revTPSS gives TiS2 in I41/amd a ΔEf of -1.2 eV/atom. Measurements on TiS2 (P-3m1) find a formation enthalpy of -407 kJ/mol (powder, thermochemical tables of Kubaschewski et al.).